DFT results

Sc₂AlN₃ [P3̄m1, #164] (-1.2% uniaxial deformation along [0001]) was studied in hybrid DFT (HSE06), where its calculated lowest direct band-gap energy E_dir equals 3.025 eV. Within DFT (LDA), ordered Si₀.₅Ge₀.₅ [P3m1, #156] (+3.6% uniaxial deformation along [112̄0]) is found to have a V/N of 21.0 Å^3/atom. Within DFT-PBE, AsAl₂BN₄ [Pm, #6] (-0.75% equibiaxial strain in (001)) is found to have an orientationally averaged effective hole mass (harmonic average) of 1.305 m_0, a strain energy Es of 1.587 meV atom⁻¹ and an average in-plane stress (tensile positive) of -3.354 GPa. Within optB88-vdW, η-Cu2In [P63/mmc] (at 7.5 GPa) is found to have a calculated band-gap energy of 0.00 eV. ordered Sc₀.₅In₀.₅N [R3̄m, #166] (+1.5% equibiaxial strain in (0001)) was studied in WC, where its strain energy Es equals 7.056 meV atom⁻¹ and its average in-plane stress (tensile positive) equals 6.291 GPa. ordered W₀.₂₅Mo₀.₇₅S₂ [Imm2, #44] was studied in PET-OMat-S+D3(BJ) (machine-learned potential), where its bulk elastic modulus equals 59 GPa. Within DFT-PBE, GeSi4C5 [Cm] is found to have a ⟨d⟩ from the Ge site to its 4 NNs of 1.978 angstrom. Within rev-vdW-DF2, MgLu [Pm-3m] (remark: without LO-TO splitting) is found to have a highest phonon wavenumber at q = 0 (without LO–TO splitting) of 224 1/cm. CoAuSi₂ [Pmn2₁, #31] was studied in MACE-MPA-0 (machine-learned potential), where its formation enthalpy equals -0.14 eV atom⁻¹. InGa₂Al₃P₆ [Pm, #6] (+1.5% equibiaxial strain in (010)) was studied in PET-OMat-S (machine-learned potential), where its V/N equals 22.2 Å^3/atom. Li₃ZnSn [R3m, #160] was studied in DFT-PBE, where its lattice parameter a equals 4.559 angstrom, its lattice parameter c equals 14.20 angstrom, its mass per unit volume equals 3.993 g/cm^3, its mean nearest-neighbour distance equals 2.758 angstrom, its shortest Zn–neighbor distance in the first coordination shell equals 2.737 angstrom and its longest center-to-vertex distance in the Zn coordination polyhedron equals 3.301 angstrom. CdCl2-type MnCl₂ was studied in rVV10 (remark: not the ground state), where its mass per unit volume equals 3.048 g/cm^3, its mean nearest-neighbour distance equals 2.555 angstrom, its lattice parameter a equals 3.706 angstrom, its lattice parameter c equals 17.29 angstrom and its ⟨d⟩ from the Mn site to its 6 NNs equals 2.555 angstrom. When it is measured, the density is 3 g/cm³ (scacchite, X-ray cell) and a = 3.711 Å (hexagonal). Within DFT (r2SCAN), VN [P6̄m2, #187] (lattice fixed to that of NbN) (remark: without LO-TO splitting) is found to have a highest phonon wavenumber at q = 0 (without LO–TO splitting) of 373 1/cm. Pb₂SnTiO₆ [P4/mmm, #123] (under 12 GPa) was studied in DFT-PBE, where its V/N equals 12.6 Å^3/atom. MnCd₃SeTe₃ [Amm2, #38] (under 4 GPa) was studied in hybrid DFT (HSE06), where its maximum local spin moment equals 4.433 μB. HfZrTi2N4 [Pmmm] (+0.8% biaxial strain in the (010) plane) was studied in MACE-MPA-0 (machine-learned potential), where its lowest zone-center optical phonon frequency (negative if imaginary) equals 64.84 1/cm. CdZnSSe [P3m1, #156] (+3.6% uniaxial deformation along [0001]) was studied in GW (G0W0 from LDA), where its calculated band-gap energy equals 0.95 eV. Experiment gives Cd0.5Zn0.5S0.5Se0.5 (wurtzite, P63mc) a band gap of 2.45 eV (film, 300 K, optical transmission). Within DFT-PBEsol, GeSi₂N₄ [P2₁/m, #11] (+0.5% equibiaxial strain in (010)) is found to have a longest center-to-vertex distance in the Si coordination polyhedron of 1.755 angstrom. Within PBE+D3(BJ), HfSSe [P3m1] (+1% biaxial strain in the (0001) plane) is found to have a lattice parameter a of 3.692 angstrom, a lattice parameter c of 5.901 angstrom, a mass per unit volume of 6.900 g/cm^3, a mean nearest-neighbour distance of 2.586 angstrom, a shortest Se–neighbor distance in the first coordination shell of 2.676 angstrom and a longest center-to-vertex distance in the Se coordination polyhedron of 2.676 angstrom. Within PET-OMAD-S (machine-learned potential), HfNb [R3̄m, #166] is found to have a V/N of 19.7 Å^3/atom. ordered Cd₀.₅Hg₀.₅S [P3m1, #156] (+1.5% equibiaxial strain in (0001)) was studied in Stillinger-Weber (force field), where its V/N equals 25.5 Å^3/atom. MnZn₅O₆ [P3m1, #156] was studied in DFT-PBE, where its net magnetic moment μ equals 0.41 μB/atom. Within GW (G0W0 from PBE), CsSnI₂Br perovskite [P4/mmm, #123] is found to have a calculated band-gap energy of 0.64 eV. In the lab, CsSnI2Br (phase not stated) shows an optical gap of 1.37 eV (Tauc plot). Within DFT-PBE, Ti3Nb2Mn7 [P-3m1] is found to have a net magnetic moment μ of 0.00 μB/atom.